Calculated properties

1. hafnium silicate [I41/amd, tetragonal], +1% biaxial strain in the (001) plane: PBEsol computed Eg (direct) 5.614 eV
2. HfMoN2 [Pmma, orthorhombic]: PBEsol+DMFT long-time d-shell moment in the paramagnet (maximum over sites) 0.076 μ_B, largest instantaneous d-shell moment m_inst 1.631 μ_B, quasiparticle mass renormalisation 1.105
3. Rb3TeO3F3 [R3, rhombohedral]: PBEsol mean atomic volume 19 Å³/atom
4. RbGaC2O6 [R-3], on the lattice of RbAlC2O6: r2SCAN εs 6
5. AgLa2 [P4/mmm, tetragonal]: PBEsol mean atomic volume 29 Å³/atom
6. In4AlN3Sb2 [Imm2, orthorhombic]: HISS average DOS within approximately ±0.2 eV of the Fermi level 0.150 states/eV per atom
7. Ba2SnPbO6 [R3]: LDA computed band gap 1.8 eV
8. SnGeSeTe [P4mm], at 4.5 GPa: WC mean atomic volume 25 Å³/atom
9. gallium niobate [F-43m, cubic]: DD-RSH-CAM computed band gap 9.4 eV
10. yttrium dialuminide [P6/mmm, hexagonal]: TPSS mean atomic volume 21 Å³/atom
11. TiTaRu4Al2 [P4/mmm, tetragonal]: optB88-vdW ΔEf -0.8 eV atom⁻¹
12. Cs3NaAu2AsP [Pm, monoclinic]: PET-MAD-S 1.6 (machine-learned potential) Hill shear modulus 4.24 GPa, polycrystalline Young's modulus (Hill) 11.66 GPa, Hill-averaged Poisson ratio 0.375, polycrystalline P-wave velocity 2.028 km s⁻¹, vt (polycrystal) 0.907 km s⁻¹, elastic Debye temperature θD 91.32 K
13. BaPtAs2 [P2/m, monoclinic]: PBEsol average DOS within approximately ±0.2 eV of the Fermi level 0.128 states/eV per atom, Hill shear modulus 30.62 GPa, polycrystalline Young's modulus (Hill) 79.02 GPa, ħω_p (directional average) 2.466 eV, ρ0λ averaged over transport directions 58.37 10⁻¹⁶ Ω m², Hill-averaged Poisson ratio 0.290
14. Be2Ge2PBiAs2 [C2, monoclinic]: PBEsol+D3(BJ) mean atomic volume 20 Å³/atom
15. WGa3 [Pmm2, orthorhombic]: PBEsol compression modulus 146 GPa
16. AsGa2Al2N5 [R3m]: TPSS average DOS within approximately ±0.2 eV of the Fermi level 0.483 states/eV per atom
17. r-boron nitride [R3m, rhombohedral], -1% biaxial strain in the (0001) plane: HSE06+BSE binding energy Eb of the lowest-energy direct exciton 0.851 eV, optical gap (lowest bright exciton) 5.232 eV, n_BSE(589 nm) 2.196; vs experiment: unstrained BN (hBN, P63/mmc): exciton binding energy 149 meV (single crystal, optical absorption and cathodoluminescence); unstrained BN (phase not stated): refractive index 2.117 (at 589 nm, 4-coordinate polymorph)
18. NaYSeTe [I212121, orthorhombic], -1.6% biaxial strain in the (001) plane: PBEsol (remark: doubtful: it relaxed to a cell whose proportions differ from the given one's by over 8%) mean atomic volume 31 Å³/atom
19. ZrAuHg4 [P6/mmm, hexagonal]: r2SCAN+SOC average DOS within approximately ±0.2 eV of the Fermi level 0.467 states/eV per atom
20. Au2HgGeTe4 [I-42m, tetragonal]: mBEEF mean atomic volume 31 Å³/atom
21. Pb3ZnSTe3 [Amm2, orthorhombic]: PBEsol ΔEf -0.3 eV atom⁻¹
22. Sn3Pt2S8Se2 [P3m1, trigonal]: r2SCAN+D3(BJ) (remark: without LO-TO splitting) highest phonon wavenumber at q = 0 (without LO–TO splitting) 364 1/cm
23. Na3InP2 [Ibam, orthorhombic]: r2SCAN mean atomic volume 25 Å³/atom; vs experiment: Na3InP2 (P21/c): volume 22.15 Å³/atom (diffraction)
24. HfTa3Nb4 [P4/mmm, tetragonal]: PBEsol compression modulus 177 GPa